DFT results

Task: estimate the PET-MAD-S 1.6 (machine-learned potential) result for smithsonite (ZnCO3) (uniaxial strain ∥ [0001]: -3.6%, transverse dimensions constant) (remark: without LO-TO splitting).
Answer: top optical phonon 1410 cm-1
Measurements on unstrained ZnCO3 (R-3c) find a highest zone-centre phonon of 1408 cm⁻¹ (powder, Raman).

Task: estimate the MACE-MPA-0 (machine-learned potential) result for HfSn2SiO8 (C2/m) (remark: without LO-TO splitting).
Answer: top optical phonon 773 cm-1

Q: What does PBE give for Hg5Se2Te3 (R3m) (+3% equibiaxial strain in (001)) (remark: without LO-TO splitting)?
A: The top optical phonon is 150 cm-1.

Q: What does PBEsol give for CaNa2OF2 (P4/mmm) (+1% biaxial (001) strain at constant perpendicular cell length) (remark: without LO-TO splitting)?
A: The top optical phonon is 396 cm-1.

Q: What does PBEsol give for Cs2SeBr6 (Fm-3m) (+1% biaxial (001) strain at constant perpendicular cell length) (remark: without LO-TO splitting)?
A: The top optical phonon is 217 cm-1.

Q: What does SevenNet-l3i5 (machine-learned potential) give for AlBiLa2O6 (R-3) (remark: without LO-TO splitting)?
A: The top optical phonon is 580 cm-1.

Task: estimate the EAM (force field) result for CuAl2 (P-3m1) (under uniaxial strain of +1% in the [1-100] direction) (remark: doubtful: it relaxed to a cell whose proportions differ from the given one's by over 8%; without LO-TO splitting).
Answer: top optical phonon 327 cm-1

Task: estimate the PBE result for BaSrHf2O6 (Fm-3m) (remark: without LO-TO splitting).
Answer: top optical phonon 819 cm-1

Task: estimate the PET-MAD-S 1.6+D3(BJ) (machine-learned potential) result for In2GaP2Sb (P3m1) (remark: without LO-TO splitting).
Answer: top optical phonon 364 cm-1

Task: estimate the PBEsol result for elpasolite (AlNaK2F6) (-2% equibiaxial strain in (111)) (remark: without LO-TO splitting).
Answer: top optical phonon 590 cm-1
When unstrained AlNaK2F6 (Fm-3m) is measured, the highest zone-centre phonon is 590 cm⁻¹ (infrared band).

Task: estimate the r2SCAN result for B1 BaTe (remark: without LO-TO splitting).
Answer: top optical phonon 94 cm-1

Task: estimate the PBEsol result for Ti2SrBaO6 (Amm2) (-2.4% equibiaxial strain in (001)) (remark: without LO-TO splitting).
Answer: top optical phonon 791 cm-1